a learned potential, on a structure that the potential relaxed and DFT didn't run on Li₁₈Ge₄O₁₇ in I4̄, #82 finished: equilibrium volume V0 from ML force field relaxation only (no DFT relaxation) = 9.39 Å^3/atom, ΔEf with both energy and relaxation from an ML potential instead of DFT = -2.211 eV/atom, energy relative to competing phases from a machine-learning potential, on a geometry optimized with the potential but not with DFT = 57 meV/atom
a learned potential, on a structure that the potential relaxed and DFT didn't run on Ba₂CoBO₅ in P2₁, #4 finished: equilibrium volume V0 from ML force field relaxation only (no DFT relaxation) = 14.34 Å^3/atom, ΔEf with both energy and relaxation from an ML potential instead of DFT = -2.596 eV/atom, energy relative to competing phases from a machine-learning potential, on a geometry optimized with the potential but not with DFT = 57 meV/atom
a learned potential, on a structure that the potential relaxed and DFT didn't run on CaSmMn₂O₅ in P2₁, #4 finished: equilibrium volume V0 from ML force field relaxation only (no DFT relaxation) = 12.93 Å^3/atom, ΔEf with both energy and relaxation from an ML potential instead of DFT = -2.740 eV/atom, energy relative to competing phases from a machine-learning potential, on a geometry optimized with the potential but not with DFT = 114 meV/atom
a learned potential, on a structure that the potential relaxed and DFT didn't run on Fe2Si3 in P-4c2 finished: equilibrium volume V0 from ML force field relaxation only (no DFT relaxation) = 11.83 Å^3/atom, ΔEf with both energy and relaxation from an ML potential instead of DFT = -0.292 eV/atom, energy relative to competing phases from a machine-learning potential, on a geometry optimized with the potential but not with DFT = 63 meV/atom
a learned potential, on a structure that the potential relaxed and DFT didn't run on Li11N4 in P-6m2 finished: equilibrium volume V0 from ML force field relaxation only (no DFT relaxation) = 11.72 Å^3/atom, ΔEf with both energy and relaxation from an ML potential instead of DFT = -0.364 eV/atom, energy relative to competing phases from a machine-learning potential, on a geometry optimized with the potential but not with DFT = 75 meV/atom
a learned potential, on a structure that the potential relaxed and DFT didn't run on SrNbN2 in P4/nmm finished: equilibrium volume V0 from ML force field relaxation only (no DFT relaxation) = 15.67 Å^3/atom, ΔEf with both energy and relaxation from an ML potential instead of DFT = -1.022 eV/atom, energy relative to competing phases from a machine-learning potential, on a geometry optimized with the potential but not with DFT = 165 meV/atom
a learned potential, on a structure that the potential relaxed and DFT didn't run on In₂Cr₃O₈ in C2/m, #12 finished: equilibrium volume V0 from ML force field relaxation only (no DFT relaxation) = 11.83 Å^3/atom, ΔEf with both energy and relaxation from an ML potential instead of DFT = -1.955 eV/atom, energy relative to competing phases from a machine-learning potential, on a geometry optimized with the potential but not with DFT = 136 meV/atom
a learned potential, on a structure that the potential relaxed and DFT didn't run on K2C2O5 in C2 finished: equilibrium volume V0 from ML force field relaxation only (no DFT relaxation) = 15.12 Å^3/atom, ΔEf with both energy and relaxation from an ML potential instead of DFT = -1.831 eV/atom, energy relative to competing phases from a machine-learning potential, on a geometry optimized with the potential but not with DFT = -10 meV/atom
a learned potential, on a structure that the potential relaxed and DFT didn't run on LiCo₂Si in Fm3̄m, #225 finished: equilibrium volume V0 from ML force field relaxation only (no DFT relaxation) = 10.11 Å^3/atom, ΔEf with both energy and relaxation from an ML potential instead of DFT = -0.379 eV/atom, energy relative to competing phases from a machine-learning potential, on a geometry optimized with the potential but not with DFT = -65 meV/atom
a learned potential, on a structure that the potential relaxed and DFT didn't run on Lu₉Zr₄Rh₄Sb₁₃ in Cm, #8 finished: equilibrium volume V0 from ML force field relaxation only (no DFT relaxation) = 24.83 Å^3/atom, ΔEf with both energy and relaxation from an ML potential instead of DFT = -1.109 eV/atom, energy relative to competing phases from a machine-learning potential, on a geometry optimized with the potential but not with DFT = 60 meV/atom
a learned potential, on a structure that the potential relaxed and DFT didn't run on V6O11 in C2/c finished: equilibrium volume V0 from ML force field relaxation only (no DFT relaxation) = 10.60 Å^3/atom, ΔEf with both energy and relaxation from an ML potential instead of DFT = -2.450 eV/atom, energy relative to competing phases from a machine-learning potential, on a geometry optimized with the potential but not with DFT = 73 meV/atom [measured: V6O11 (P-1): volume 10.00 Å³/atom (diffraction), formation enthalpy -4096.8 kJ/mol (298 K)]
a learned potential, on a structure that the potential relaxed and DFT didn't run on Li₆BN₃ in Pmmm, #47 finished: equilibrium volume V0 from ML force field relaxation only (no DFT relaxation) = 10.52 Å^3/atom, ΔEf with both energy and relaxation from an ML potential instead of DFT = -0.700 eV/atom, energy relative to competing phases from a machine-learning potential, on a geometry optimized with the potential but not with DFT = 38 meV/atom
a learned potential, on a structure that the potential relaxed and DFT didn't run on Cs₂PdBrCl₄ in P4/mmm, #123 finished: equilibrium volume V0 from ML force field relaxation only (no DFT relaxation) = 32.88 Å^3/atom, ΔEf with both energy and relaxation from an ML potential instead of DFT = -1.451 eV/atom, energy relative to competing phases from a machine-learning potential, on a geometry optimized with the potential but not with DFT = 22 meV/atom
a learned potential, on a structure that the potential relaxed and DFT didn't run on Tm₅Al₃ in I4/mcm, #140 finished: equilibrium volume V0 from ML force field relaxation only (no DFT relaxation) = 24.52 Å^3/atom, ΔEf with both energy and relaxation from an ML potential instead of DFT = -0.328 eV/atom, energy relative to competing phases from a machine-learning potential, on a geometry optimized with the potential but not with DFT = 17 meV/atom
a learned potential, on a structure that the potential relaxed and DFT didn't run on Rb₂Au₂Pb in I4₁/amd, #141 finished: equilibrium volume V0 from ML force field relaxation only (no DFT relaxation) = 38.99 Å^3/atom, ΔEf with both energy and relaxation from an ML potential instead of DFT = -0.046 eV/atom, energy relative to competing phases from a machine-learning potential, on a geometry optimized with the potential but not with DFT = 165 meV/atom
a learned potential, on a structure that the potential relaxed and DFT didn't run on NiN₂H₆Cl₂ in P2, #3 finished: equilibrium volume V0 from ML force field relaxation only (no DFT relaxation) = 10.44 Å^3/atom, ΔEf with both energy and relaxation from an ML potential instead of DFT = -0.540 eV/atom, energy relative to competing phases from a machine-learning potential, on a geometry optimized with the potential but not with DFT = 89 meV/atom
a learned potential, on a structure that the potential relaxed and DFT didn't run on MgMn₆In₂Ga₂Sn₂ in P6/mmm, #191 finished: equilibrium volume V0 from ML force field relaxation only (no DFT relaxation) = 17.24 Å^3/atom, ΔEf with both energy and relaxation from an ML potential instead of DFT = -0.090 eV/atom, energy relative to competing phases from a machine-learning potential, on a geometry optimized with the potential but not with DFT = 22 meV/atom
a learned potential, on a structure that the potential relaxed and DFT didn't run on Cs2VSe2 in Ibam finished: equilibrium volume V0 from ML force field relaxation only (no DFT relaxation) = 35.19 Å^3/atom, ΔEf with both energy and relaxation from an ML potential instead of DFT = -1.054 eV/atom, energy relative to competing phases from a machine-learning potential, on a geometry optimized with the potential but not with DFT = 66 meV/atom
a learned potential, on a structure that the potential relaxed and DFT didn't run on CaY₂V₂O₈ in P4̄2₁m, #113 finished: equilibrium volume V0 from ML force field relaxation only (no DFT relaxation) = 12.70 Å^3/atom, ΔEf with both energy and relaxation from an ML potential instead of DFT = -3.224 eV/atom, energy relative to competing phases from a machine-learning potential, on a geometry optimized with the potential but not with DFT = 81 meV/atom
a learned potential, on a structure that the potential relaxed and DFT didn't run on Na₄SiO₄ in C2, #5 finished: equilibrium volume V0 from ML force field relaxation only (no DFT relaxation) = 12.89 Å^3/atom, ΔEf with both energy and relaxation from an ML potential instead of DFT = -2.254 eV/atom, energy relative to competing phases from a machine-learning potential, on a geometry optimized with the potential but not with DFT = 126 meV/atom [measured: Na4SiO4 (P-1): volume 12.71 Å³/atom (diffraction), formation enthalpy -507.25 kcal/mol (298 K)]
a learned potential, on a structure that the potential relaxed and DFT didn't run on GaAlS₅ in P2₁, #4 finished: equilibrium volume V0 from ML force field relaxation only (no DFT relaxation) = 23.55 Å^3/atom, ΔEf with both energy and relaxation from an ML potential instead of DFT = -0.722 eV/atom, energy relative to competing phases from a machine-learning potential, on a geometry optimized with the potential but not with DFT = 63 meV/atom
a learned potential, on a structure that the potential relaxed and DFT didn't run on Ce₂W₉O₂₈ in I4/mmm, #139 finished: equilibrium volume V0 from ML force field relaxation only (no DFT relaxation) = 13.21 Å^3/atom, ΔEf with both energy and relaxation from an ML potential instead of DFT = -2.403 eV/atom, energy relative to competing phases from a machine-learning potential, on a geometry optimized with the potential but not with DFT = 53 meV/atom
a learned potential, on a structure that the potential relaxed and DFT didn't run on Li4SbO5 in P-1 finished: equilibrium volume V0 from ML force field relaxation only (no DFT relaxation) = 9.32 Å^3/atom, ΔEf with both energy and relaxation from an ML potential instead of DFT = -1.974 eV/atom, energy relative to competing phases from a machine-learning potential, on a geometry optimized with the potential but not with DFT = 57 meV/atom
a learned potential, on a structure that the potential relaxed and DFT didn't run on BaLa₂O₄ in Cmcm, #63 finished: equilibrium volume V0 from ML force field relaxation only (no DFT relaxation) = 18.13 Å^3/atom, ΔEf with both energy and relaxation from an ML potential instead of DFT = -3.468 eV/atom, energy relative to competing phases from a machine-learning potential, on a geometry optimized with the potential but not with DFT = 44 meV/atom